Computed values

When YNiS$_3$ (space group No. 62) (biaxially strained by -3% in the (001) plane, cell otherwise fixed) is calculated with r²SCAN, the electronic density of states near the Fermi level (within about 0.4 eV) is 0.407 states/eV per atom.

When CoPt5 (space group Amm2) is calculated with HSE03, the electronic density of states near the Fermi level (within about 0.2 eV) is 0.690 states/eV per atom, the degree of spin polarisation around E$_F$ is -16.68 % and the highest spin magnetic moment among all atomic sites is 2.479 μ_B.

When K$_3$AuSn$_4$ (space group No. 59) (under 2 GPa) is calculated with r²SCAN, the theoretical direct band gap is 0.567 eV.

When MgCd$_2$Te$_3$ (space group No. 9) (uniaxial strain ∥ [010]: -0.5%) is calculated with HSE, the m$_e$* is 0.14 mₑ.

When Ru2RhNiAl4 (space group P4mm) is calculated with PET-OMat-S (machine-learned potential), the bulk modulus B is 181 GPa.

When YFe2Ge2 (space group I4/mmm) is calculated with vdW-DF-cx (remark: doubtful: it relaxed to a cell whose proportions differ from the given one's by over 8%), the electronic density of states near the Fermi level (within about 0.2 eV) is 0.984 states/eV per atom, the degree of spin polarisation around E$_F$ is -47.50 % and the highest spin magnetic moment among all atomic sites is 0.513 μ_B.

When Ruddlesden-Popper strontium orthostannate (space group No. 139) (uniaxial strain ∥ [110]: -3%) is calculated with HSE, the theoretical energy gap is 4.63 eV. As measured, unstrained Sr2SnO4 (Cmce) has an optical gap of 4.6 eV (roughly, at an unstated temperature, by optical absorption).

We ran SevenNet-l3i5 (machine-learned potential) on Mo4Ag (space group I4/m) and found that its elastic stiffness constant C$_{44}$ is 43.35 GPa, its isotropic Poisson ratio (VRH) is 0.405, its isotropic aggregate V$_P$ is 5.158 km s⁻¹, its speed of sound (shear waves, polycrystal) is 2.062 km s⁻¹ and its elastic-constant Debye temperature T$_D$ is 274.2 K.

When FeRuPt4Ni4 (space group P4mm) (+1.5% biaxial strain in the (110) plane) is calculated with MACE-MPA-0 (machine-learned potential), the V/N is 13.6 Å^3/atom.

When BaPtGe$_2$ (space group No. 166) is calculated with BLYP, the electronic density of states near the Fermi level (within about 0.2 eV) is 0.384 states/eV per atom and the average v$_F$ is 5.714 10⁵ m/s.

We ran r²SCAN on Pt$_{10}$AlGaAs$_2$ (space group No. 139) (constrained to the Ni$_{10}$AlGaAs$_2$ lattice) and found that its electronic density of states near the Fermi level (within about 0.4 eV) is 0.116 states/eV per atom.

When BaFeS$_2$O$_8$ (space group No. 164) (uniaxial strain ∥ [0001]: -1.5%) is calculated with HSE, the cell parameter a is 5.237 Å, the length of lattice vector c is 7.332 Å, the D$_{calc}$ is 3.674 g/cc, the average nearest-neighbor distance is 1.638 Å, the shortest Ba–neighbor distance in the first coordination shell is 2.842 Å and the longest Ba bond length in the first coordination shell is 3.049 Å.